Computed values

WGe2 (I4/mmm); PBEsol with spin–orbit coupling; total e–ph coupling constant: 0.40; relative contribution of the three lowest phonon branches to λ: 63 %; superconducting critical temperature T_c: 0.30 K; superconducting critical temperature T_c (anisotropic calculation): 0.37 K; critical temperature T_c estimated with McMillan's equation: 0.33 K; Tc (Allen-Dynes): 0.34 K
MgPt5P (P4/mmm); DFT (r2SCAN); total e–ph coupling constant: 0.26; relative contribution of the three lowest phonon branches to λ: 28 %; superconducting critical temperature T_c: 0.00 K; superconducting critical temperature T_c (anisotropic calculation): 0.00 K; Sommerfeld constant γ including the electron-phonon factor (1 + λ): 8.4 mJ/(K² mol of formula units); total DOS at the Fermi level (both spins): 0.40 per eV per atom
alpha-Ta2C (P-3m1); DFT (r2SCAN); total e–ph coupling constant: 0.19; relative contribution of the three lowest phonon branches to λ: 48 %; superconducting critical temperature T_c: 0.00 K; superconducting critical temperature T_c (anisotropic calculation): 0.00 K; Sommerfeld constant γ including the electron-phonon factor (1 + λ): 1.8 mJ/(K² mol of formula units); total DOS at the Fermi level (both spins): 0.21 per eV per atom [expt.: superconducting temperature = 3.26 K]
SrPtIn2 (Cmcm); DFT (r2SCAN); total e–ph coupling constant: 0.33; relative contribution of the three lowest phonon branches to λ: 27 %; superconducting critical temperature T_c: 0.00 K; superconducting critical temperature T_c (anisotropic calculation): 0.00 K; Sommerfeld constant γ including the electron-phonon factor (1 + λ): 5.1 mJ/(K² mol of formula units); total DOS at the Fermi level (both spins): 0.40 per eV per atom
PrZn5 (P6/mmm); DFT (r2SCAN); total e–ph coupling constant: 0.55; relative contribution of the three lowest phonon branches to λ: 46 %; superconducting transition temperature neglecting 4f magnetic moments: 1.2 K; anisotropic superconducting T_c neglecting 4f magnetic moments: 1.4 K; critical temperature T_c from McMillan's formula with 4f magnetism ignored: 1.3 K; superconducting T_c^AD with 4f magnetism ignored: 1.4 K
ScGe2 (Cmcm); DFT (r2SCAN); total e–ph coupling constant: 0.50; relative contribution of the three lowest phonon branches to λ: 22 %; superconducting critical temperature T_c: 1.2 K; superconducting critical temperature T_c (anisotropic calculation): 1.3 K; critical temperature T_c estimated with McMillan's equation: 1.4 K; Tc (Allen-Dynes): 1.4 K [expt.: superconducting temperature = 1.3 K]
CaAu2 (Imma); DFT (r2SCAN); total e–ph coupling constant: 0.33; relative contribution of the three lowest phonon branches to λ: 40 %; superconducting critical temperature T_c: 0.00 K; superconducting critical temperature T_c (anisotropic calculation): 0.00 K; Sommerfeld constant γ including the electron-phonon factor (1 + λ): 2.9 mJ/(K² mol of formula units); total DOS at the Fermi level (both spins): 0.31 per eV per atom
Ba2PtIrN2 (Pmmm); DFT (r2SCAN); total e–ph coupling constant: 0.11; relative contribution of the three lowest phonon branches to λ: 18 %; superconducting critical temperature T_c: 0.00 K; superconducting critical temperature T_c (anisotropic calculation): 0.00 K; Sommerfeld constant γ including the electron-phonon factor (1 + λ): 4.5 mJ/(K² mol of formula units); total DOS at the Fermi level (both spins): 0.29 per eV per atom
HfZr2N3 (P-3m1); PBEsol with spin–orbit coupling; total e–ph coupling constant: 0.67; relative contribution of the three lowest phonon branches to λ: 19 %; superconducting critical temperature T_c: 7.5 K; superconducting critical temperature T_c (anisotropic calculation): 8.0 K; critical temperature T_c estimated with McMillan's equation: 8.5 K; Tc (Allen-Dynes): 8.8 K
AlB2-type ScB2 (P6/mmm); DFT (r2SCAN); total e–ph coupling constant: 0.32; relative contribution of the three lowest phonon branches to λ: 36 %; superconducting critical temperature T_c: 0.10 K; superconducting critical temperature T_c (anisotropic calculation): 0.18 K; critical temperature T_c estimated with McMillan's equation: 0.12 K; Tc (Allen-Dynes): 0.12 K
TiZnGaAl (Pmmm); DFT (r2SCAN); total e–ph coupling constant: 0.16; relative contribution of the three lowest phonon branches to λ: 18 %; superconducting critical temperature T_c: 0.00 K; superconducting critical temperature T_c (anisotropic calculation): 0.00 K; Sommerfeld constant γ including the electron-phonon factor (1 + λ): 3.1 mJ/(K² mol of formula units); total DOS at the Fermi level (both spins): 0.28 per eV per atom
LiRh3 (Imm2); DFT (r2SCAN); total e–ph coupling constant: 0.41; relative contribution of the three lowest phonon branches to λ: 37 %; superconducting critical temperature T_c: 0.43 K; superconducting critical temperature T_c (anisotropic calculation): 0.54 K; critical temperature T_c estimated with McMillan's equation: 0.48 K; Tc (Allen-Dynes): 0.48 K
ScZnSn (P6_3/mmc); DFT (r2SCAN); total e–ph coupling constant: 0.12; relative contribution of the three lowest phonon branches to λ: 13 %; superconducting critical temperature T_c: 0.00 K; superconducting critical temperature T_c (anisotropic calculation): 0.00 K; Sommerfeld constant γ including the electron-phonon factor (1 + λ): 1.4 mJ/(K² mol of formula units); total DOS at the Fermi level (both spins): 0.17 per eV per atom
TiNbP (Pnma); DFT (r2SCAN); total e–ph coupling constant: 0.24; relative contribution of the three lowest phonon branches to λ: 13 %; superconducting critical temperature T_c: 0.00 K; superconducting critical temperature T_c (anisotropic calculation): 0.00 K; Sommerfeld constant γ including the electron-phonon factor (1 + λ): 2.7 mJ/(K² mol of formula units); total DOS at the Fermi level (both spins): 0.31 per eV per atom
Mg4RhPtSi2 (P-6m2); DFT (r2SCAN); total e–ph coupling constant: 0.17; relative contribution of the three lowest phonon branches to λ: 24 %; superconducting critical temperature T_c: 0.00 K; superconducting critical temperature T_c (anisotropic calculation): 0.00 K; Sommerfeld constant γ including the electron-phonon factor (1 + λ): 3.6 mJ/(K² mol of formula units); total DOS at the Fermi level (both spins): 0.16 per eV per atom
SrCaN (C2/m); DFT (r2SCAN); total e–ph coupling constant: 0.09; relative contribution of the three lowest phonon branches to λ: 17 %; superconducting critical temperature T_c: 0.00 K; superconducting critical temperature T_c (anisotropic calculation): 0.00 K; Sommerfeld constant γ including the electron-phonon factor (1 + λ): 2.1 mJ/(K² mol of formula units); total DOS at the Fermi level (both spins): 0.28 per eV per atom
SrPtSi (P2_13); PBEsol with spin–orbit coupling; total e–ph coupling constant: 0.17; relative contribution of the three lowest phonon branches to λ: 18 %; superconducting critical temperature T_c: 0.00 K; superconducting critical temperature T_c (anisotropic calculation): 0.00 K; Sommerfeld constant γ including the electron-phonon factor (1 + λ): 1.5 mJ/(K² mol of formula units); total DOS at the Fermi level (both spins): 0.19 per eV per atom
BaRuP (P4/nmm); DFT (r2SCAN); total e–ph coupling constant: 0.24; relative contribution of the three lowest phonon branches to λ: 26 %; superconducting critical temperature T_c: 0.00 K; superconducting critical temperature T_c (anisotropic calculation): 0.00 K; Sommerfeld constant γ including the electron-phonon factor (1 + λ): 5.5 mJ/(K² mol of formula units); total DOS at the Fermi level (both spins): 0.62 per eV per atom
Hf5ZnSb3 (P6_3/mcm); PBEsol with spin–orbit coupling; total e–ph coupling constant: 0.26; relative contribution of the three lowest phonon branches to λ: 10 %; superconducting critical temperature T_c: 0.00 K; superconducting critical temperature T_c (anisotropic calculation): 0.00 K; Sommerfeld constant γ including the electron-phonon factor (1 + λ): 11 mJ/(K² mol of formula units); total DOS at the Fermi level (both spins): 0.42 per eV per atom
Mo8P5 (Pm); DFT (r2SCAN); total e–ph coupling constant: 0.60; relative contribution of the three lowest phonon branches to λ: 30 %; superconducting critical temperature T_c: 3.0 K; superconducting critical temperature T_c (anisotropic calculation): 3.7 K; critical temperature T_c estimated with McMillan's equation: 3.4 K; Tc (Allen-Dynes): 3.5 K [expt.: superconducting temperature = 5.8 K]
TiNb4Mn5 (P4/mmm); DFT (r2SCAN); total e–ph coupling constant: 0.14; relative contribution of the three lowest phonon branches to λ: 15 %; superconducting critical temperature T_c: 0.00 K; superconducting critical temperature T_c (anisotropic calculation): 0.00 K; Sommerfeld constant γ including the electron-phonon factor (1 + λ): 8.8 mJ/(K² mol of formula units); total DOS at the Fermi level (both spins): 0.33 per eV per atom
Ru2Al3 (I4/mmm); DFT (r2SCAN); total e–ph coupling constant: 0.17; relative contribution of the three lowest phonon branches to λ: 43 %; superconducting critical temperature T_c: 0.00 K; superconducting critical temperature T_c (anisotropic calculation): 0.00 K; Sommerfeld constant γ including the electron-phonon factor (1 + λ): 3.2 mJ/(K² mol of formula units); total DOS at the Fermi level (both spins): 0.23 per eV per atom
Ba2IrO3 (Immm); DFT (r2SCAN); total e–ph coupling constant: 0.08; relative contribution of the three lowest phonon branches to λ: 11 %; superconducting critical temperature T_c: 0.00 K; superconducting critical temperature T_c (anisotropic calculation): 0.00 K; Sommerfeld constant γ including the electron-phonon factor (1 + λ): 4.1 mJ/(K² mol of formula units); total DOS at the Fermi level (both spins): 0.27 per eV per atom
Cu2Sb (P4/nmm); PBEsol with spin–orbit coupling; total e–ph coupling constant: 0.32; relative contribution of the three lowest phonon branches to λ: 30 %; superconducting critical temperature T_c: 0.00 K; superconducting critical temperature T_c (anisotropic calculation): 0.00 K; Sommerfeld constant γ including the electron-phonon factor (1 + λ): 2.7 mJ/(K² mol of formula units); total DOS at the Fermi level (both spins): 0.29 per eV per atom [expt.: superconducting temperature = 0.085 K (roughly)]